compound & symmetry & case & experiment & method & result \\
\hline
CsRbF2 & P4/mmm & - & - & DFT-PBEsol & lattice constant a 4.108 Å; lattice constant c 5.801 Å; density 4.348 g/cm³; mean distance to the nearest neighbour 2.901 Å \\
monoclinic ordered Hf$_{0.25}$Ti$_{0.75}$Si & Pm & +2% biaxial (001) strain at constant perpendicular cell length & - & DFT-PBEsol & density of states within about 0.2 eV of the Fermi level 0.304 states/eV per atom; energy relative to the unstrained cell 13.63 meV/atom; mean in-plane stress, positive in tension 6.928 GPa \\
B2 nickel monoaluminide & Pm$\bar{3}$m & in the unit cell of IrAl & - & DFT-PBEsol & mean distance to the nearest neighbour 2.589 Å; mean distance from the Ni site to its 8 nearest neighbours 2.589 Å \\
tetragonal ordered CdSe$_{0.2}$Te$_{0.8}$ & I$\bar{4}$ & +3% strain applied along the [110] axis & unstrained CdSe0.2Te0.8 (alloy, F-43m): band gap = 1.43 eV (photoluminescence) & HSE06@PBE & calculated smallest direct gap 1.336 eV \\
3C-carborundum & F$\bar{4}$3m & [001] axis strained by -1.5%, remaining dimensions unchanged & unstrained SiC (3C, F-43m): smallest direct gap = 5.8 eV (X5v-X1c critical point transition, assigned with band calculation, reflectivity) & DFT (LDA) & calculated smallest direct gap 4.493 eV \\
NaHgP & P63mc & on the lattice of NaSnP & - & PET-OMAD-S (machine-learned potential) & elastic constant C11 -35.61 GPa; elastic constant C12 -26.05 GPa; elastic constant C13 24.53 GPa; elastic constant C33 2.43 GPa; elastic constant C44 -0.98 GPa \\
monoclinic InNbP$_{2}$I$_{2}$ & P2/m & - & - & PBE+D3(BJ) & mean distance from the I site to its 2 nearest neighbours 2.861 Å \\
orthorhombic ordered Cd$_{0.25}$Zn$_{0.75}$ & Pmm2 & - & - & DFT-PBE & lattice constant a 2.992 Å; lattice constant b 4.342 Å; lattice constant c 5.312 Å; density 7.424 g/cm³; mean distance to the nearest neighbour 2.755 Å; shortest distance from Zn to its first shell of neighbours 2.721 Å \\